DFT results

[r2SCAN+D3(BJ)] monoclinic ordered RbIBr0.5Cl0.5 in No. 8, (1+1) SL: mean electronic dielectric constant ε∞ = 3.149, n∞ (orientational average) = 1.774
[r2SCAN+D3(BJ)-ATM] KN3 in R-3m: ΔEf = -0.20 eV/atom [experimental value: KN3 (I4/mcm): formation enthalpy = -0.33 kcal/mol]
[r2SCAN meta-GGA] cubic In4P3Te in No. 221: ΔEf = -0.08 eV/atom
[DFT-LDA] tetragonal Mg3Zn2Sn in No. 123: electronic density of states near the Fermi level (within about 0.2 eV) = 0.375 states/eV per atom
[r2SCAN meta-GGA] monoclinic PbSi5 in No. 12, +2.4% (001) biaxial strain: longest Pb bond length in the first coordination shell = 2.686 Å, out-of-plane strain ε⊥ for the (001) orientation = -1.044 %
[DD-RSH-CAM] BeCd2O3 in Imm2, -2.4% biaxial strain in the (001) plane, other dimensions held: calculated direct gap Eg,dir = 3.014 eV
[HSE06 hybrid DFT] monoclinic MgV2S6 in No. 12, +3% (001) biaxial strain: calculated direct gap Eg,dir = 1.505 eV
[HISS] trigonal Au9CdIn2 in No. 164: calculated energy band gap = 0.00 eV
[HSE06 hybrid DFT] orthorhombic Ag3PS4 in No. 31: V/N = 22.0 Å^3/atom [experimental value: volume = 21.32 Å³/atom (diffraction)]
[HSE06 hybrid DFT] hexagonal YPt in No. 194: V/N = 23.5 Å^3/atom
[HSE06 hybrid DFT] tetragonal WPt in No. 129: calculated energy band gap = 0.00 eV
[HISS] MgCd5S2Te4 in P3m1, at 6 GPa (remark: without LO-TO splitting): ω_max(Γ) = 418 1/cm
[r2SCAN meta-GGA] chalcopyrite AgInTe2 (remark: without LO-TO splitting): ω_max(Γ) = 164 1/cm [experimental value: highest zone-centre phonon = 168 cm⁻¹ (far-infrared reflectivity)]
[SG4] tetragonal LiSr2AuO4 in No. 123: minimum optical phonon frequency ω_min at the Γ point (imaginary modes negative) = 99.30 1/cm
[r2SCAN meta-GGA] CdPbGeO4 in Pmc21: V/N = 14.0 Å^3/atom
[RPA@r2SCAN] CaZn2GaSi in I4mm (remark: doubtful: it includes the strain energy of another functional's geometry): ΔEf = -0.32 eV/atom